{"formula": "Co5ZnO8", "sg": "No. 216", "xc": "PBEsol", "ρ [g cm⁻³]": 6.304, "nearest-neighbor distance averaged over all atoms [Å]": 1.902, "a-axis length [Å]": 8.012, "average nearest-neighbor distance around Co (CN = 4) [Å]": 1.900}
{"formula": "Ta3Nb3P4N2", "sg": "No. 1", "xc": "PBEsol", "ρ [g cm⁻³]": 9.644, "nearest-neighbor distance averaged over all atoms [Å]": 2.383, "a-axis length [Å]": 4.504, "b-axis length [Å]": 5.962, "cell length c [Å]": 7.095, "average nearest-neighbor distance around P (CN = 6) [Å]": 2.458}
{"formula": "Ga6PNAs4", "sg": "No. 8", "xc": "PBE", "ρ [g cm⁻³]": 5.031, "nearest-neighbor distance averaged over all atoms [Å]": 2.293, "a-axis length [Å]": 14.49, "b-axis length [Å]": 3.898, "cell length c [Å]": 9.272, "conventional unit cell angle β [degrees]": 105.9}
{"formula": "Ge2N2O", "sg": "No. 36", "expt.": "a = 9.312, b = 5.755, c = 5.105 Å (time-of-flight neutron diffraction, on the paper's own axes)", "xc": "PBE", "ρ [g cm⁻³]": 4.400, "nearest-neighbor distance averaged over all atoms [Å]": 1.806, "a-axis length [Å]": 9.435, "b-axis length [Å]": 5.842, "cell length c [Å]": 5.183, "average nearest-neighbor distance around Ge (CN = 4) [Å]": 1.833}
{"formula": "LiNbO3-type LiTaO3", "expt.": "density = 7450 kg/m³, or 7.45 g/cm³ (single crystal, trigonal 3m), a = 5.153, c = 13.767 Å (powder XRD)", "xc": "PBE", "ρ [g cm⁻³]": 7.238, "nearest-neighbor distance averaged over all atoms [Å]": 1.956, "a-axis length [Å]": 5.191, "cell length c [Å]": 13.91, "average nearest-neighbor distance around Ta (CN = 3) [Å]": 1.930}
{"formula": "Hf4ZrNbC2N4", "sg": "Amm2", "xc": "PBEsol", "ρ [g cm⁻³]": 11.72, "nearest-neighbor distance averaged over all atoms [Å]": 2.241, "a-axis length [Å]": 4.515, "b-axis length [Å]": 4.513, "cell length c [Å]": 13.61, "average nearest-neighbor distance around Zr (CN = 6) [Å]": 2.265}
{"formula": "Pb4SnTeS4", "sg": "No. 8", "xc": "PBEsol", "ρ [g cm⁻³]": 7.466, "nearest-neighbor distance averaged over all atoms [Å]": 2.893, "a-axis length [Å]": 13.97, "b-axis length [Å]": 4.228, "cell length c [Å]": 10.39, "conventional unit cell angle β [degrees]": 119.3}
{"formula": "Ta2NbCo8Al", "sg": "No. 12", "xc": "PBE", "ρ [g cm⁻³]": 10.72, "nearest-neighbor distance averaged over all atoms [Å]": 2.482, "a-axis length [Å]": 8.817, "b-axis length [Å]": 5.335, "cell length c [Å]": 6.798, "conventional unit cell angle β [degrees]": 112.5}